formula; symmetry; system; method; calculated energy gap [eV]; observed
SnSiGe2; I-42d; -; RPBE; 0.41; -
ZrTiPt2Si2(100); Pmn21; slab thickness = 5.8 Å; DFT (PBEsol); 0.00; -
demicheleite-(I) (bismuth sulfoiodide); -; (010) surface plane, slab thickness = 6.3 Å; PBE0@PBE; 3.07; bulk BiSI (Pnma): optical gap = 1.64 eV (optical absorption)
WMoSe4; Cm; sheet, 1-layer-thick film; rev-vdW-DF2; 1.50; Mo0.5W0.5Se2 (monolayer, P63/mmc): optical gap = 1.57 eV (monolayer, 300 K, photoluminescence)
zinc-blende ZnS; F-43m; (110) surface, 5.7 Å film; PBE0@PBE; 4.28; bulk ZnS (zincblende, F-43m): band gap = 3.66 eV (300 K)
InAlO3; R3c; -; revPBE+D3(BJ); 2.73; -
GaAlAs2; Pmn21; -; GLLB-SC; 2.10; -
Y2Sc2AlGaN6; C2; -; DFT (PBEsol); 0.70; -
YGa2; -; (11-20) film, around 8 Å in thickness; optB88-vdW; 0.00; -
Pb3Cd2Se5(010); C2/m; slab thickness = 12.0 Å; DFT-LDA; 0.89; -
Al5PAs4(11-20); R3m; slab thickness = 4.0 Å; rev-vdW-DF2; 1.99; -
manganese antimonide; -; (10-10) film, about 10 Å thick, with arsenic in place of the outermost antimony; DFT (r2SCAN); 0.00; -
HfNbC2; R-3m; -; DFT (PBEsol); 0.00; -
M'-type yttrium tantalate(010); -; slab thickness = 10.8 Å; DFT-LDA; 4.01; YTaO4 (P2/c): optical gap = 5.1 eV (at an unstated temperature, from absorption and luminescence, on a powder)
Sr3P4; Fdd2; (010) surface, 12.9 Å film; DFT (PBEsol); 0.91; -
thorutite (thorium titanate); -; (010) surface plane, slab thickness = 5.7 Å; DFT (r2SCAN); 3.34; -